AgRhS2 in No. 166; DFT-LDA (remark: doubtful: it includes the strain energy of another functional's geometry); ΔEf: -0.4 eV atom⁻¹
Hf3ZrC4 in No. 221; PET-OMAD-S (machine-learned potential); ΔEf: -1.0 eV atom⁻¹
MnCr2Se4 in No. 2; AM05 (remark: doubtful: it includes the strain energy of another functional's geometry); ΔEf: -0.4 eV atom⁻¹
ZrNbB4 in No. 71; r2SCAN meta-GGA; ΔEf: -0.9 eV atom⁻¹
SrHfPd2Al in No. 119; r2SCAN meta-GGA; ΔEf: -0.6 eV atom⁻¹
In2SbBi in No. 122; r2SCAN meta-GGA; ΔEf: -0.2 eV atom⁻¹
Sr6SSe3Te2 in C2/m; MS-PBEl (remark: doubtful: it includes the strain energy of another functional's geometry); ΔEf: -2.0 eV atom⁻¹
Sr3La4O9 in No. 146; r2SCAN meta-GGA; ΔEf: -3.3 eV atom⁻¹
ZrAgGa2 in No. 123; RPA@r2SCAN; ΔEf: -0.4 eV atom⁻¹
In5P2Bi3 in I-4m2; r2SCAN meta-GGA; ΔEf: -0.1 eV atom⁻¹
ZrTiFe2 in No. 123; HSE06 hybrid DFT (remark: doubtful: the cells may be in different spin or electronic states, so their differences needn't come from the stated change); ΔEf: 0.2 eV atom⁻¹
AgTl2AlF6 in No. 225; rMS-RPBEl; ΔEf: -2.2 eV atom⁻¹
HfTiZn4Al2 in No. 187; BLYP (remark: doubtful: it includes the strain energy of another functional's geometry); ΔEf: 0.0 eV atom⁻¹
RuRh2Ga3 in P4/mmm; DFT-LDA; ΔEf: -0.6 eV atom⁻¹
Pb2AlNbO6 in No. 225; DFT (PBEsol); ΔEf: -2.2 eV atom⁻¹
LiMoCl6 in No. 148; vdW-DF; ΔEf: -1.5 eV atom⁻¹
CaZnIn in No. 12; WC; ΔEf: -0.4 eV atom⁻¹
Ba2GeSiN4 in No. 82; DFT (PBEsol); ΔEf: -0.9 eV atom⁻¹
Ca4TeSBr2 in No. 10; r2SCAN+D3(BJ)-ATM+SOC; ΔEf: -1.9 eV atom⁻¹
Rb2AcYSe4 in No. 10; DFT (PBEsol); ΔEf: -1.7 eV atom⁻¹
K3NaCl4 in No. 65; r2SCAN+D4; ΔEf: -2.2 eV atom⁻¹
Sc2AgGa3 in No. 156; DFT (PBEsol); ΔEf: -0.6 eV atom⁻¹
Y3ScCu4Si4 in No. 12; BEEF-vdW; ΔEf: -0.6 eV atom⁻¹
K2Li2ZrSe4 in C222; PET-OMAD-S (machine-learned potential); ΔEf: -1.3 eV atom⁻¹
TiNbGe2Si2 in No. 22; AM05; ΔEf: -0.6 eV atom⁻¹
NbC in No. 63; PET-OMat-S (machine-learned potential); ΔEf: -0.2 eV atom⁻¹ [measured: NbC (Fm-3m): formation enthalpy = -140.7 kJ/mol, or -0.7291 eV/atom (298 K)]
Cs2AuI in R3m; DFT (PBEsol); ΔEf: -0.9 eV atom⁻¹
YAg in Cmcm; r2SCAN meta-GGA; ΔEf: -0.3 eV atom⁻¹ [measured: YAg (Pm-3m): formation enthalpy = -53.6 kJ/mol]
ScLaZnIn in No. 216; r2SCAN meta-GGA; ΔEf: -0.4 eV atom⁻¹
Cd2SbAsS4Br2 in No. 8; DFT-LDA; ΔEf: -0.6 eV atom⁻¹
Sc4OSe3 in Cmmm; HSE06 hybrid DFT; ΔEf: -1.9 eV atom⁻¹
TlNaTeBr4Cl2 in No. 5; DFT (PBEsol); ΔEf: -0.9 eV atom⁻¹